DFT results

We ran DFT (PBEsol) on BaAgBi in P63/mmc and found that its c44 is 23.29 GPa, its Poisson's ratio (Hill) is 0.241, its longitudinal acoustic velocity (polycrystalline average) is 3.038 km s⁻¹, its transverse sound velocity vt of the polycrystalline aggregate is 1.775 km s⁻¹ and its Debye temperature ΘD from the average sound velocity is 184.6 K. As measured, it has a Debye temperature of 173 K (single crystal, calorimetric, low-temperature Cp/T fit with T^3 and T^5 terms).

When the Mo-Co-Pt compound Mo2Co3Pt3 in P-4m2 is calculated with SevenNet-l3i5 (machine-learned potential), the highest Γ-point phonon frequency of the simulation cell is 198.2 cm⁻¹.

When the V-W compound VW in P4/nmm (superlattice with a 2 + 2 repeat) is calculated with DFT (PBE), the volumetric mass density is 13.20 g/cm^3, the mean nearest-neighbour (NN) spacing is 2.659 Å, the lattice parameter a is 3.097 Å, the cell length c is 6.160 Å, the average nearest-neighbor distance around V (CN = 8) is 2.659 Å and the average nearest-neighbor distance around W (CN = 8) is 2.696 Å.

When the lanthanum yttrium oxide LaYO3 in P3m1 (superlattice with a 1 + 1 repeat) is calculated with optB88-vdW, the average volume per atom is 15.2 Å³/atom.

When the iron cobalt nickel boride Fe2CoNiB4 in Pm (superlattice with a 1 + 1 repeat) is calculated with MACE-MPA-0 (machine-learned potential), the average volume per atom is 7.8 Å³/atom.

When Al2SbBi in P-4m2 is calculated with revPBE (remark: doubtful: it includes the strain energy of another functional's geometry), the heat of formation is -0.06 eV atom⁻¹.

We ran DFT (PBE) on PtNiZn2 in Pmmm and found that its average volume per atom is 13.4 Å³/atom.

When a sheet of ordered AlSe0.5S0.5 (parallel bilayer, Se-on-Al stacking) is calculated with SevenNet-l3i5+D3(BJ) (machine-learned potential), the binding energy per unit area between the two layers is 0.212 J m⁻².

We ran r2SCAN meta-GGA on ordered CsSnI0.5Br2Cl0.5 in P4/mmm (superlattice with a 1 + 1 repeat) and found that its heat of formation is -1.44 eV atom⁻¹.

We ran rev-vdW-DF2 on a sheet of GeSb2Se4 (remark: doubtful) and found that its electron affinity is 5.73 eV.

When the Co-Rh compound CoRh in P4/nmm (superlattice with a 4 + 4 repeat) is calculated with DFT (PBE), the net spin moment is 0.93 μB/atom.

We ran DFT-LDA on a sheet of BP (bilayer, one layer rotated by 180°, B directly above B) and found that its VBM depth below vacuum is 5.42 eV.

We ran DFT-LDA on the Fe-Co-Pt-Ni compound FeCoPtNi in Pmmm and found that its net spin moment is 1.35 μB/atom. As measured, Fe0.25Co0.25Ni0.25Pt0.25 (alloy, Fm-3m) has a saturation moment per atom of 1.464 μB (magnetization isotherm at 50 K).

We ran r²SCAN+D3(BJ)-ATM on a sheet of InGaSTe (two layers, turned 180°, S over Te) and found that its calculated Eg (direct) is 1.372 eV.

When the Ir-Pt compound IrPt in P-3m1 (superlattice with a 4 + 4 repeat) is calculated with DFT (PBE), the average volume per atom is 15.1 Å³/atom.

When a sheet of bismuth telluride Bi2Te3 (parallel bilayer, Te-on-Te stacking) is calculated with r²SCAN+rVV10, the binding energy per unit area between the two layers is 0.160 J m⁻².

When the iron cobalt boride FeCoB2 in Pmma (superlattice with a 1 + 1 repeat) is calculated with rev-vdW-DF2 (remark: doubtful: it includes the strain energy of another functional's geometry), the heat of formation is -0.39 eV atom⁻¹.

We ran DFT (PBE) on a sheet of GeSe2 (bilayer, one layer rotated by 180°, Se directly above Se) and found that its calculated band gap is 0.00 eV.

We ran DFT (PBEsol) on LiScSeS in P3m1 (4 + 4 superlattice) and found that its heat of formation is -1.52 eV atom⁻¹.

We ran SevenNet-l3i5 (machine-learned potential) on the calcium chloride CaCl2 in Fm-3m and found that its heat of formation is -2.39 eV atom⁻¹. As measured, CaCl2 (Pnnm) has a formation enthalpy of -795.7 kJ/mol (298 K, experimental value from the JANAF tables).

We ran DFT (PBEsol) on Cs2SnBr3Cl3 in R-3m (superlattice with a 2 + 2 repeat) and found that its average volume per atom is 33.2 Å³/atom.

When CoNiB2 in Amm2 is calculated with SevenNet-l3i5 (machine-learned potential), the GH is 91.83 GPa, the Hill-averaged Young's modulus is 248.9 GPa and the highest Γ-point phonon frequency of the simulation cell is 691.6 cm⁻¹.

We ran WC on the Mn-Fe-Co compound MnFeCo2 in Immm and found that its net spin moment is 2.10 μB/atom.

We ran RPBE on the yttrium niobium oxide YNbO4 in P2/c and found that its electron effective mass m* is 2.01 m_e.